Simulation summary

formula, symmetry, system, method, remark, result, measured
face-centered cubic Ag, -, -, LDA, doubtful: it includes the strain energy of another functional's geometry, relative energy E_rel (reference: R-3m structure) -1.21 meV atom⁻¹, -
SnH4, Cmcm, -, PBEsol, -, length of lattice vector a 4.207 angstrom; lattice constant b 10.80 angstrom; lattice parameter c 4.485 angstrom; density 4.001 g cm⁻³; mean nearest-neighbour distance 1.115 angstrom, -
orthorhombic Fe3Co4PtPd4, "Pmm2, #25", under biaxial strain of -2.25% in the (010) plane, vdW-DF2, -, theoretical bandgap 0.00 eV, -
Li2CdZnP2, R3m, -3% uniaxial strain along [1-100], PBE, -, volume 17.2 Å³/atom, -
SiGe, P-3m1, -, GFN1-xTB (tight binding), -, isotropic shear modulus μ (Hill approximation) 37.22 GPa; isotropic Young's modulus in the Voigt–Reuss–Hill (VRH) scheme 95.97 GPa; elastic stiffness constant C11 130.8 GPa; elastic stiffness constant C12 54.19 GPa; elastic stiffness constant C13 42.07 GPa, -
rhombohedral TiSi3O8, "R3m, #160", uniaxial strain ε = -4.5% along [1-100], PET-OMat-S (machine-learned potential), -, volume 17.5 Å³/atom, -
monoclinic Co4NiRuCu2, "P2/m, #10", -, LDA, -, magnetization M 0.74 μ_B/atom, -
monoclinic ordered Si0.5Sn0.5, "C2/c, #15", under biaxial strain of +0.5% in the (001) plane, r2SCAN, -, volume 27.0 Å³/atom, -
ZrHf2TaSi8, C222, -, WC, -, DOS within ~0.4 eV of E_F 0.261 states/eV per atom, -
SrZrPd2Bi2, R3m, -, LAK, doubtful: the gap is so narrow that the bands may be crossed or inverted, theoretical minimum direct energy gap 0.091 eV, -
orthorhombic Ir5CoAl6, "Cmmm, #65", uniaxial strain ε = +1% along [100], PBE, -, DOS within ~0.4 eV of E_F 0.252 states/eV per atom; degree of spin polarisation around E_F 24.85 %; largest atomic spin magnetic moment 0.670 μ_B; E(ε) − E(0) 1.221 meV atom⁻¹; longitudinal stress in uniaxial tension (+) or compression (−) 2.932 GPa, -
tetragonal In5AlN6, "P-4m2, #115", under biaxial strain of +2.25% in the (001) plane, r2SCAN, -, (001) out-of-plane strain -3.051 %, -
trigonal Ga2NAs, "P3m1, #156", under biaxial strain of +1.2% in the (0001) plane, MACE-MPA-0+D3(BJ) (machine-learned potential), -, volume 17.0 Å³/atom, -
2H-AlN, -, -, r2SCAN+rVV10, -, relative energy E_rel (reference: P-6m2 structure) -509.7 meV atom⁻¹, -
tetragonal CdSnTe2, "P4mm, #99", -, LDA (VWN), doubtful, ⟨v_F⟩ 4.586 10⁵ m/s, -
2H-CuGaO2, "P63/mmc, #194", -, MACE-MPA-0+D3(BJ) (machine-learned potential), -, volume 11.2 Å³/atom, CuGaO2 (R-3m): volume = 11.32 Å³/atom (diffraction)